Pb2FeTaO6 in P4/mmm, -3.6% biaxial strain in the (110) plane / LDA+U (remark: not the ground state) / maximum spin magnetic moment on a single atom 4.188 Bohr magnetons [lab value: unstrained Pb2FeTaO6 (alloy, R3m): ordered moment 3.08 μB (for Fe, 10 K, neutron powder diffraction)]